| Formula | Symmetry | Case | measured | Method | Remark | Result |
|---|---|---|---|---|---|---|
| KLaTi2O6 | Imm2, No. 44 | - | - | MACE-MPA-0+D3(BJ) (machine-learned potential) | - | ΔE_f -3.2 eV per atom |
| InS | Pnnm, No. 58 | +0.5% biaxial strain parallel to (001) | unstrained InS (Pnnm): highest zone-centre phonon 317.6 cm⁻¹ (single crystal, 300 K, Raman scattering) | DFT (r2SCAN) | without LO-TO splitting | highest phonon wavenumber at q = 0 (without LO–TO splitting) 336 cm-1 |
| LiSr2CuBi2 | P-6m2, No. 187 | - | - | DFT (r2SCAN) | - | ΔE_f -0.8 eV per atom |
| Ta2AuMg | P4/mmm, No. 123 | - | - | DFT-PBEsol | - | incompressibility 138 GPa |